Computed values

| compound | symmetry | case | theory | remark | result | observed |
|---|---|---|---|---|---|---|
| tetragonal NbMoCu6 | P4/mmm | same cell size and shape as NbMoAl6 | GGA-PBEsol | - | net magnetization 0.22 μ_B/atom | - |
| trigonal CaRuNiO6 | P312 | same cell size and shape as BaRuNiO6 | r²SCAN | - | net magnetization 0.22 μ_B/atom | - |
| tetragonal RuRh3Al4 | P4/mmm | - | revTPSS | - | mean atomic volume 13.2 Å3/atom | - |
| tetragonal SrCu2SiS4 | I-42m | - | PBEsol+D3(BJ)+U | - | calculated smallest direct gap 1.672 eV | SrCu2SiS4 (P31): smallest direct gap 3.4 eV (powder, diffuse reflectance) |
| cubic CaLi | Pm-3m | - | BEEF-vdW | - | density of electronic states g(E) within roughly 0.2 eV on either side of the Fermi level 0.955 states/eV per atom; mean magnitude of the group velocity on the Fermi surface 5.236 10⁵ m/s | - |
| tetragonal ordered Ba0.5Ca1.5Zn | P4mm | - | HSE | - | E_form -0.11 eV/atom | - |
| α-ZnP2 | P43212 | -1.5% uniaxial strain along [001] | r²SCAN | - | static εr 9.9 | unstrained ZnP2 (P21/c): static permittivity 9.3 (along c) |
| orthorhombic Ti5Pb | Cmmm | - | HSE | - | mean atomic volume 18.1 Å3/atom | - |
| orthorhombic Nb3Mo5 | Amm2 | - | HSE | - | density of electronic states g(E) within roughly 0.2 eV on either side of the Fermi level 0.481 states/eV per atom | - |
| B2 YZn | - | at 0.5 gigapascals | LDA+SOC | - | density of electronic states g(E) within roughly 0.2 eV on either side of the Fermi level 1.186 states/eV per atom; mean magnitude of the group velocity on the Fermi surface 2.756 10⁵ m/s | - |
| rhombohedral Hf2Mn3Fe | R-3m | uniaxial [0001] strain of +2%, laterally clamped | r²SCAN | - | net magnetization 0.92 μ_B/atom | - |
| hexagonal HfCuSn | P-6m2 | - | SevenNet-l3i5 (machine-learned potential) | - | bulk modulus B 117 GPa | - |
| Sc3Se2S | Immm | - | MS0 | - | density of electronic states g(E) within roughly 0.2 eV on either side of the Fermi level 0.502 states/eV per atom | - |
| Ag2CdSiTe4 | I-42m | - | GGA-PBEsol | - | GH 15.05 GPa; VRH Young's modulus 40.90 GPa; second-order elastic constant C11 61.27 GPa; second-order elastic constant C12 41.77 GPa; second-order elastic constant C13 42.30 GPa | - |
| cubic MnCo2Ge | Fm-3m | at 2.5 gigapascals | HISS | doubtful; without LO-TO splitting | top zone-centre optical mode 261 cm^-1 | - |
| orthorhombic ordered BaS0.25Se0.75 | Pmmm | - | PET-MAD-S 1.6+D3(BJ) (machine-learned potential) | - | mean atomic volume 35.1 Å3/atom | - |